Computed values

crystal; space group; method; remark; result; measured
Hf2Cu2Zn15; No. 166; r²SCAN; -; "reflectance (450 nm) 52 %; reflectance (550 nm) 53 %; reflectance (633 nm) 55 %; reflectance (650 nm) 54 %"; -
Hf2Ru3In; P4/mmm; r²SCAN; -; "interband ε2 (0.5 eV) 20; interband ε2 (0.75 eV) 7.3; interband ε2 (1 eV) 6.6; interband ε2 (1.25 eV) 12; interband ε2 (1.5 eV) 16; interband ε2 (2 eV) 16"; -
KLiMnBr4; No. 11; r²SCAN+U+rVV10; -; "nearest neighbours (Mn–Br) 2.50 Å; nearest neighbours (Li–Br) 2.51 Å; nearest neighbours (K–Br) 3.25 Å"; -
AgCuCdSiSe4; No. 82; r²SCAN; -; "elastic constant (C11) 80.8 GPa; elastic constant (C12) 54.6 GPa; elastic constant (C13) 51.7 GPa; elastic constant (C33) 72.2 GPa; elastic constant (C44) 26.3 GPa; elastic constant (C66) 27.3 GPa"; -
RuGa; No. 12; r²SCAN; -; formation energy -0.26 eV per atom; RuGa (Pm-3m): formation enthalpy = -0.367 eV per atom (give or take 0.024, by direct synthesis calorimetry)
FeCoGe4; Cmmm; r²SCAN; -; "nearest neighbours (Fe–Ge) 2.29 Å; nearest neighbours (Co–Ge) 2.30 Å"; -
CrRh6Ir2; C2/m; r²SCAN; -; resistivity times mean free path along worst axis 10.4 ×10⁻¹⁶ Ω m²; -
Mg2ZrZn3; P4/mmm; r²SCAN; -; "electrons per atom (filled shells, Zr 4d) 3.7; band centre from the Fermi level (filled shells, Zr 4d) -1.66 eV; electrons per atom (filled shells, Zn 3d) 10; band centre from the Fermi level (filled shells, Zn 3d) -7.55 eV"; -
Rb2NpBr4F2; No. 12; r²SCAN+rVV10 shifted to the HSE06 gap; -; "refractive index at 589 nm (at 50° from c) 1.68; refractive index at 589 nm (at 38° from a) 1.79; refractive index at 589 nm (along b) 1.81"; -
La2AuIn2; No. 12; r²SCAN; -; resistivity times mean free path along worst axis 47.6 ×10⁻¹⁶ Ω m²; -
Mg2NiCu; No. 225; r²SCAN; metallic, and in good metals electrons carry most of the heat; "electronic thermal conductivity by Wiedemann Franz at 300 K 140 W/(m K); bulk over shear modulus 2.15; longitudinal sound speed 5.36 km/s; transverse sound speed 2.87 km/s; mean sound speed 3.21 km/s; Debye temperature 392 K; minimum lattice thermal conductivity 1.0 W/(m K)"; -
Na3LiTi2Se6; C2/m; r²SCAN; -; "electron density of states mass 7.1 m_e; effective density of conduction states at 300 K 4.7e+20 per cm³; distance to the next conduction band 0.00 eV; hole mass 0.54 m_e; hole density of states mass 0.96 m_e; effective density of valence states at 300 K 2.3e+19 per cm³"; -
Ta4Rh5Ga; Pmmm; r²SCAN; -; "electrons per atom (filled shells, Ga 4p) 2.2; band centre from the Fermi level (filled shells, Ga 4p) -4.02 eV"; -
Tl2SrO4; No. 62; r²SCAN; -; "shear modulus 44.6 GPa; Young's modulus 119 GPa; Poisson ratio 0.33; density 9.15 g/cm³; hydrostatic bulk modulus 116 GPa; universal anisotropy index 0.06"; -
ErPtSb; F-43m; r²SCAN; -; bulk modulus 113 GPa; -
Ca2Te3O8; P-1; r²SCAN shifted to the HSE06 gap; -; "refractive index at 589 nm (at 43° from a) 1.94; refractive index at 589 nm (at 45° from c) 1.96; refractive index at 589 nm (at 52° from a) 2.12"; -